First-principles data

crystal	symmetry	case	theory	remark	result	experiment
Mg$_2$CdZnO$_4$	I-42m	-	PET-OMat-S (machine-learned potential)	without LO-TO splitting	highest-frequency Γ mode without LO–TO splitting 501 cm⁻¹	-
HfZrN$_2$O	I4mm	+0.5% uniaxial strain along [110]	r2SCAN	-	calculated smallest valence-to-conduction band gap at the same k-point 2.471 eV	-
Be$_2$CdSe$_2$Te	Cmc2$_1$	-	r2SCAN+D4	-	harmonic average of the effective mass of holes over crystal directions 0.343 m0	-
Mo$_7$Al	Cmmm	-	r2SCAN	-	volume 15.5 A^3/atom	-
CrB-type tungsten monoboride	-	+2.4% uniaxial strain along [010]	PET-OMat-S (machine-learned potential)	-	strain energy E$_s$ 5.245 meV/atom; uniaxial normal stress (compression negative) 6.281 GPa	-
ZrSnO$_4$	I-4m2	+2.4% biaxial strain in the (001) plane	r2SCAN	-	calculated E$_{gap}$ 3.67 eV	-
stibnite Sb2S3	Pnma	+1% uniaxial strain along [001]	HSE06+D3	-	volume 24.7 A^3/atom	unstrained Sb2S3 (Pnma): volume = 24.16 Å³/atom (diffraction)
MoCu$_3$	Fm-3m	-	SevenNet-0 (machine-learned potential)	-	E$_{form}$ 0.25 eV atom⁻¹	-
MgIn$_2$ZrN$_4$	I-42m	-	HSE12	-	lowest zone-centre optic mode frequency (negative when imaginary) 140.2 cm⁻¹	-
La$_4$SnGe$_3$	Cm	-1% biaxial strain in the (010) plane	r2SCAN	-	average DOS within approximately ±0.2 eV of the Fermi level 0.795 states/eV per atom; strain energy E$_s$ 2.698 meV/atom; average in-plane normal stress (+ tensile, − compressive) -1.435 GPa	-
ordered CdS0.2Se0.2Te0.6	R3m, rhombohedral	-	HSE06	-	volume 32.0 A^3/atom	-
AlPTe$_3$Se	P1	-	r2SCAN+rVV10	-	volume 30.9 A^3/atom	-
NbReSeTe$_3$	P3m1	-	r2SCAN+rVV10	-	volume 25.1 A^3/atom	-
CsKBr2	R-3m	-	HSE06	-	volume 43.0 A^3/atom	-
Ta$_4$Au	I4/m	-	PET-OMAD-S (machine-learned potential)	without LO-TO splitting	highest-frequency Γ mode without LO–TO splitting 166 cm⁻¹	-
Zn2OS	I-42d	-1.2% biaxial strain in the (100) plane	HSE06	-	calculated smallest valence-to-conduction band gap at the same k-point 2.569 eV	-
CsKSb$_2$STe$_2$Se	P1	-	PET-MAD-S 1.6 (machine-learned potential)	-	E$_{form}$ -0.74 eV atom⁻¹	-
Y$_2$IrNi$_3$	R-3m	-	TM	-	average DOS within approximately ±0.2 eV of the Fermi level 0.913 states/eV per atom	-
VNiIrPt	Pmmm	-	HSE06	-	calculated E$_{gap}$ 0.00 eV	-
Ti$_4$C$_3$O	Cmmm	-	r2SCAN	-	bulk resistivity at room temperature 16.3 uOhm cm	-
IrCuAl$_3$	I4mm	-	r2SCAN	-	E$_{form}$ -0.46 eV atom⁻¹	-
MnPd$_2$O$_6$	P-31m	-	HSE06	-	net magnetic moment μ 0.33 μB/atom	-
Nb$_3$Ag$_2$	Fmmm	-	HSE06	-	volume 17.6 A^3/atom	-
Pb$_5$Se$_3$Te$_2$	Immm	at 4 GPa	r2SCAN	without LO-TO splitting	highest-frequency Γ mode without LO–TO splitting 152 cm⁻¹	-